First-principles data

- CdMoF6 (P63/mmc): DFT-HSE06 calculated band gap 0.00 eV
- U2Co2Ga (P4/mbm): DFT-PBEsol calculated band gap 0.00 eV
- CsSe3 (P-1), +1.6% uniaxial strain along [001]: PBE0 calculated band gap 2.47 eV
- Ti1 W1 (P4<sub>2</sub>/mmc): r2SCAN-L calculated band gap 0.00 eV
- BaMnZnF6 (P312): DFT-HSE06 calculated band gap 4.73 eV
- Fe1 In5 Yb1 (P4/mmm): LAK (remark: not the ground state; 4f levels left out) calculated band gap 0.00 eV
- Ag1 F4 Pd1 (C2/m): PBEsol+DMFT calculated band gap 0.00 eV
- Bi2 Mg1 O6 (P-31m): PBEsol+D3(BJ) calculated band gap 0.60 eV [experiment: Bi2 Mg1 O6 (trirutile, P42/mnm): band gap = 1.66 eV (powder, UV-Vis diffuse reflectance)]
- Co2 Ge1 Ru2 Si1 (P4mm): TM calculated band gap 0.00 eV
- O6 Pb2 Pt1 Zn1 (R3): DFT-PBEsol calculated band gap 0.00 eV
- F5 Ga1 Ni1 (Immm): DFT-HSE06 calculated band gap 5.49 eV
- Ni2CuTe6 (C2/m): HSE03 calculated band gap 0.00 eV
- As1 In1 S3 Se1 (P1), in the unit cell of InPS<sub>3</sub>Se: DD-RSH-CAM calculated band gap 2.97 eV
- HfMnAu6 (C2/m), +3.6% uniaxial strain along [010]: DFT-HSE06 calculated band gap 0.00 eV
- Al8 As1 N2 P3 Sb2 (C2), in the unit cell of Ga<sub>8</sub>N<sub>2</sub>AsP<sub>3</sub>Sb<sub>2</sub>: evGW0@PBEsol calculated band gap 1.48 eV
- C6H15N3O7 (P21), at 3 GPa: HSE06+D3(BJ) calculated band gap 5.77 eV
- Mg5 Se4 Te1 (Immm), +2% (100) biaxial strain: DFT-HSE06 calculated band gap 1.39 eV
- Se3 V2 (P-31c): DFT-PBEsol (remark: doubtful: it relaxed to a cell whose proportions differ from the given one's by over 8%) calculated band gap 0.00 eV
- Cs2 Se5 (C2/m): DFT-HSE06 calculated band gap 1.70 eV
- lithium niobite (LiNbO<sub>2</sub>), uniaxial strain ∥ [1-100]: +3%, transverse dimensions constant: B3PW91 calculated band gap 2.58 eV
- Ge2 I6 Sr1 (C2/m), -1% (001) biaxial strain: DFT-HSE06 calculated band gap 2.95 eV
- Co5 Fe4 (I4/mmm): DFT-HSE06 calculated band gap 0.00 eV
- B20 cobalt monosilicide (P2<sub>1</sub>3), -1.5% (110) biaxial strain: DFT-PBEsol calculated band gap 0.00 eV
- Ni2 Pt2 Rh1 Ru3 (I4mm): DFT-HSE06 calculated band gap 0.00 eV
- Mg1 S4 V2 (Fd-3m), ferromagnetic alignment: DFT-PBEsol calculated band gap 0.00 eV
- Mo4 Ti5 (P-3m1), -1.2% (10-10) biaxial strain: DFT-r2SCAN calculated band gap 0.00 eV
- Nb1 Pt1 Se6 Sn1 (R3), in the unit cell of NbSnPtS<sub>6</sub>: r2SCAN+rVV10 calculated band gap 0.00 eV
- Au2 Nb3 (I4/mmm), +1.5% [001] uniaxial strain: vdW-DF2 calculated band gap 0.00 eV
- Cd2 F1 N1 (I4<sub>1</sub>/amd): DFT-HSE06 calculated band gap 0.00 eV [experiment: Cd2 F1 N1 (alloy, Fm-3m): optical gap = 2.48 eV (298 K, UV-vis diffuse reflectance)]
- Hf1 Zr1 (P-6m2), +3% (0001) biaxial strain: DFT (LDA) calculated band gap 0.00 eV
- Hf2Ge (I4/mcm), -1.5% uniaxial strain along [110]: DFT-HSE06 calculated band gap 0.00 eV [experiment: unstrained Hf2Ge (I4/mcm): band gap = 0 eV (metallic, no gap)]
- In5Ga3P4As4 (Cm), +1.5% biaxial strain in the (010) plane, other dimensions held: B3LYP calculated band gap 1.02 eV